Simulation summary

Crystal	Symmetry	Functional	Remark	Result	observed
Ag6As2O6SeS	R3	r2SCAN	-	hole mass (harmonic mean over directions) 0.781 m_e	-
monoclinic KAgZn3O4	Cm, No. 8	PBEsol	doubtful	hole mass (harmonic mean over directions) 0.548 m_e	-
tetragonal CsNaHgS2	I-4m2, No. 119	WC	-	hole mass (harmonic mean over directions) 0.455 m_e; shear modulus (Hill average) 12.75 GPa; Young's modulus (Hill average) 32.41 GPa; elastic constant C11 53.92 GPa; elastic constant C12 12.66 GPa	-
rhombohedral ScZnAlO4	R3m, No. 160	mBJ	-	hole mass (harmonic mean over directions) 2.056 m_e	-
monoclinic KYSeS	C2/m, No. 12	r²SCAN+D3(BJ)	-	hole mass (harmonic mean over directions) 0.537 m_e	-
Al4N3P	Cm	r2SCAN	-	hole mass (harmonic mean over directions) 0.402 m_e	-
cubic Rb2PdH6	Fm-3m, No. 225	r2SCAN	doubtful	hole mass (harmonic mean over directions) 4.013 m_e	-
rhombohedral CaZnBr2	R-3m, No. 166	WC	-	hole mass (harmonic mean over directions) 1.103 m_e; elastic constant C11 22.81 GPa; elastic constant C12 4.95 GPa; elastic constant C13 2.21 GPa; elastic constant C33 18.67 GPa	-
monoclinic Ag2CdSiSSe3	Cm, No. 8	r2SCAN	doubtful	hole mass (harmonic mean over directions) 0.746 m_e	-
tetragonal NaGaGeO4	I-4, No. 82	PBEsol	-	hole mass (harmonic mean over directions) 2.679 m_e; shear modulus (Hill average) 23.07 GPa; Young's modulus (Hill average) 59.59 GPa; elastic constant C11 90.82 GPa; elastic constant C12 32.62 GPa	-
monoclinic BiGaO3	Cm, No. 8	r2SCAN	-	hole mass (harmonic mean over directions) 0.976 m_e	-
cubic Li3PSe4 (lithium tetraselenophosphate)	P-43m, No. 215	SCAN+rVV10	-	hole mass (harmonic mean over directions) 1.674 m_e	-
CaAgSb	P63mc	LAK	-	hole mass (harmonic mean over directions) 0.206 m_e	CaAgSb (Pnma): hole mass 0.5 m_e (polycrystal, 323 K, Seebeck and Hall data)
rhombohedral Pb3Sn2S4Se	R3m, No. 160	r2SCAN	doubtful: the gap is so narrow that the bands may be inverted	hole mass (harmonic mean over directions) 0.085 m_e	-
K2TeBr3Cl3	Cm	r2SCAN	doubtful	hole mass (harmonic mean over directions) 1.704 m_e	-
tetragonal K3AgBr2	I4/mmm, No. 139	PBEsol	-	hole mass (harmonic mean over directions) 3.244 m_e; shear modulus (Hill average) 6.35 GPa; Young's modulus (Hill average) 16.35 GPa; elastic constant C11 20.68 GPa; elastic constant C12 13.96 GPa	-
cubic ordered Li3Sb0.75As0.25	Pm-3m, No. 221	r2SCAN	-	hole mass (harmonic mean over directions) 0.307 m_e; energy of mixing from Li3Sb and Li3As in the Fm-3m structure 7.735 meV/atom	-
monoclinic Mg4Zn2S4TeSe	Cm, No. 8	LDA	-	hole mass (harmonic mean over directions) 0.526 m_e; energy of mixing from Mg2ZnS2Se and Mg2ZnS2Te in the Cmc21 structure 4.301 meV/atom	-
SrGaAlTe4	P4/nbm	r2SCAN	-	hole mass (harmonic mean over directions) 0.563 m_e	-
monoclinic Cs2LiAg3F6	C2, No. 5	r2SCAN	doubtful	hole mass (harmonic mean over directions) 3.385 m_e	-
MgPb2SSe2	P-3m1	TM	-	hole mass (harmonic mean over directions) 0.195 m_e	-
Sn3ZnO4	Amm2	rVV10	-	hole mass (harmonic mean over directions) 0.856 m_e; shear modulus (Hill average) 18.39 GPa; Young's modulus (Hill average) 46.67 GPa; Poisson's ratio (Hill average) 0.269	-
Rb4HgP2	R-3m	BEEF-vdW	-	hole mass (harmonic mean over directions) 2.286 m_e	-
orthorhombic SnPb3STe3	Pmm2, No. 25	r2SCAN	doubtful	hole mass (harmonic mean over directions) 0.113 m_e	-
tetragonal BeZnSn2As4	I-4, No. 82	BEEF-vdW	doubtful: the gap is so narrow that the bands may be inverted	hole mass (harmonic mean over directions) 0.050 m_e	-
tetragonal NaCu2PSe4	I-42m, No. 121	HLE17	doubtful	hole mass (harmonic mean over directions) 1.112 m_e	-
monoclinic La2Al2Se3S	Pm, No. 6	HISS	-	hole mass (harmonic mean over directions) 0.537 m_e; shear modulus (Hill average) 42.15 GPa; Young's modulus (Hill average) 101.2 GPa; highest zone-centre vibration of the computed cell 369.9 cm⁻¹; Poisson's ratio (Hill average) 0.201; longitudinal speed of sound in a polycrystal 4.608 km/s	-
cubic CsRbAuBr	F-43m, No. 216	r2SCAN	-	hole mass (harmonic mean over directions) 1.377 m_e	-
triclinic BiSb3P4Se4	P1, No. 1	r²SCAN+D3(BJ)	doubtful	hole mass (harmonic mean over directions) 0.641 m_e	-
tetragonal ScTi2TaO8	I-4m2, No. 119	r2SCAN	-	hole mass (harmonic mean over directions) 6.098 m_e	-
tetragonal CdHg2Zn2Se5	I-4m2, No. 119	TASK	-	hole mass (harmonic mean over directions) 0.236 m_e	-
orthorhombic Rb3AuBr2	Immm, No. 71	PBEsol	-	hole mass (harmonic mean over directions) 1.887 m_e; shear modulus (Hill average) 6.30 GPa; Young's modulus (Hill average) 16.25 GPa; Poisson's ratio (Hill average) 0.290; longitudinal speed of sound in a polycrystal 2.252 km/s	-